r²SCAN predicts that Al₂NP (Cm) (-1% [100] uniaxial strain) has a V/N of 14.6 Å³ per atom.
CHGNet 0.3.0 (machine-learned potential) predicts that CaCoCu₂O₄ (P4/mmm) has a V/N of 12.5 Å³ per atom.
CAM-B3LYP predicts that Pb2HfGeN4 (Cm) has a V/N of 16.5 Å³ per atom.
PET-MAD-S 1.6 (machine-learned potential) gives Y2GaTe (R-3m) a V/N of 28.0 Å³ per atom.
PBEsol predicts that RbAu₂SbSe₄ (I222) (pressure: 1.5 GPa) has a V/N of 28.1 Å³ per atom.
PBEsol gives Pb₂Si₃ (R3̄m) a V/N of 27.4 Å³ per atom.
r²SCAN+D3(BJ) predicts that Hf2Te5Se (Pm) has a V/N of 28.3 Å³ per atom.
LDA gives Ag4PbSiS6 (Cm) a V/N of 21.8 Å³ per atom.
HSE06 gives La2W4PbSiGe2C2 (I4mm) a V/N of 17.4 Å³ per atom.
HSE06 predicts that K₂MgSiS₄ (I4̄2m) has a V/N of 23.8 Å³ per atom.
Measurements on FePt (P4/mmm) at ambient pressure find a volume of 13.70 Å³/atom (diffraction). SCAN gives L10 FePt (P4/mmm) (at 6 GPa) a V/N of 13.2 Å³ per atom.
SevenNet-0 (machine-learned potential) gives Sc2GaC (P63/mmc) a V/N of 17.4 Å³ per atom.
r²SCAN predicts that V6AlSn (Pm-3) has a V/N of 14.4 Å³ per atom.
PBEsol predicts that LiH2PO3S (Cm) has a V/N of 11.9 Å³ per atom.
PBEsol gives Sc₂AuGa₃ (P3m1) a V/N of 17.8 Å³ per atom.
When unstrained Ni3Fe (Pm-3m) is measured, the volume is 11.14 Å³/atom (diffraction). EAM (force field) predicts that awaruite (Ni₃Fe) (biaxial ε_∥ = -1.2%, (001) plane) has a V/N of 11.0 Å³ per atom.
HSE06+D3 gives YSI (Pmmn) a V/N of 35.0 Å³ per atom.
r²SCAN predicts that ordered CdTe₀.₂₅Se₀.₇₅ (Pm3̄m) has a V/N of 24.3 Å³ per atom.
GAM predicts that MnVCo6Ga4 (C2/m) (remark: doubtful) has a V/N of 12.0 Å³ per atom.
MACE-MPA-0 (machine-learned potential) gives Hf₃TiC₂N₂ (P4mm) a V/N of 11.6 Å³ per atom.
MACE-MPA-0 (machine-learned potential) predicts that TiCrNiAl (F4̄3m) has a V/N of 13.4 Å³ per atom.
LDA gives ZnCd2S3 (P-3m1) a V/N of 18.1 Å³ per atom.
OFR2 predicts that ditantalum silicide (I4/mcm) has a V/N of 15.9 Å³ per atom.
When unstrained NiSn (P63/mmc) is measured, the volume is 18.18 Å³/atom (diffraction). OFR2 predicts that NiSn (P6₃/mmc) (+1.5% [0001] uniaxial strain) has a V/N of 16.9 Å³ per atom.